formula; space group; theory; remark; result; observed
Mg3Pd2Ga; No. 123; r2SCAN; -; "width of the hyperbolic frequency range 0.00 eV; interband ε2 averaged over 800–2500 nm 42"; -
LaCu3Te3; No. 148; r2SCAN+rVV10 shifted to the HSE06 gap; -; "calculated absorption edge offset above Eg 0.69 eV; direct absorption onset at α = 10 μm⁻¹ 2.01 eV; absorption coefficient at 589 nm from direct transitions 19 per μm; ideal solar conversion efficiency of a 0.5 micron thick PV cell without phonon-assisted absorption 14.5 %"; -
Ac2(CN2)NI; Cmmm; r2SCAN; -; "energy above hull (E_hull) 0.0 meV/atom; crystal binding energy relative to isolated atoms 5.67 eV atom⁻¹; density 6.94 g/cm^3; energy of formation including the spin-orbit interaction -1.333 eV atom⁻¹"; -
RbTiSe2S; No. 2; r2SCAN+rVV10; -; "number of electrons in occupied 3p states per S atom 4.7; S 3p-band center vs. VBM (occupied states) -2.68 eV"; -
Y4PdTe2Se; No. 10; r2SCAN+rVV10; -; "shear elastic modulus 34.0 GPa; Young's modulus E 87.2 GPa; lateral contraction ratio ν 0.28; density 6.20 g/cm^3; inverse volume compressibility 67.0 GPa; universal anisotropy 1.2"; -
LaRu2GeAs; I4mm; r2SCAN; metallic, and in good metals electrons carry most of the heat; "electronic thermal conductivity κe at 300 K estimated using the Wiedemann-Franz law 27 W/m-K; B/G 1.69; speed of sound (longitudinal) 5.12 km/s; transverse sound velocity 2.95 km/s; mean sound velocity vm 3.27 km/s; Debye temperature θD 367 K; minimum lattice thermal conductivity 0.87 W/m-K"; -
CoGe; No. 62; GW (G₀W₀@HSE06); -; calculated bandgap 1.03 eV; CoGe (P213): band gap 0 eV (metallic, no gap)
CsNdCdTe3; No. 63; r2SCAN+rVV10; 4f levels left out; "energy above hull (E_hull) 0.0 meV/atom; density 5.58 g/cm^3; energy of formation including the spin-orbit interaction -1.307 eV atom⁻¹"; density 5.596 g/cm³ (orthorhombic, X-ray density)
Ti8GaSi2; No. 12; r2SCAN; -; magnetization M 0.00 μ_B/atom; -
Cs5IO6; C2/m; r2SCAN; -; energy offset between the first and second valence bands 0.01 eV; -
Ca4BiNTe; No. 63; r2SCAN+rVV10 shifted to the HSE06 gap; -; "calculated absorption edge offset above Eg 0.43 eV; direct absorption onset at α = 10 μm⁻¹ 2.57 eV; absorption coefficient at 589 nm from direct transitions 3.5 per μm; ideal solar conversion efficiency of a 0.5 micron thick PV cell without phonon-assisted absorption 19.4 %"; -
AgTa4Te8; No. 166; r2SCAN+rVV10; -; "average QTAIM charge of Ag 0.22 e; average QTAIM charge of Ta 1.29 e; average QTAIM charge of Te -0.67 e"; -
Ti2CrNi9; No. 123; r2SCAN; -; "resistivity–mean free path product along the worst axis 44.7 ×10⁻¹⁶ Ω m²; degree of spin polarization of the current -11 %"; -
Tl2ZrI2Cl4; No. 12; HSE06; -; calculated bandgap 3.23 eV; -
CsIrPoO6; No. 74; r2SCAN; -; "average QTAIM charge of Cs 0.92 e; average QTAIM charge of Ir 2.28 e; average QTAIM charge of Po 2.80 e; average QTAIM charge of O -1.00 e"; -
Ca2MgPuO6; No. 14; r2SCAN; -; "Pu–O nearest-neighbor distance 2.05 Å; Mg–O nearest-neighbor distance 2.10 Å; Ca–O nearest-neighbor distance 2.32 Å"; -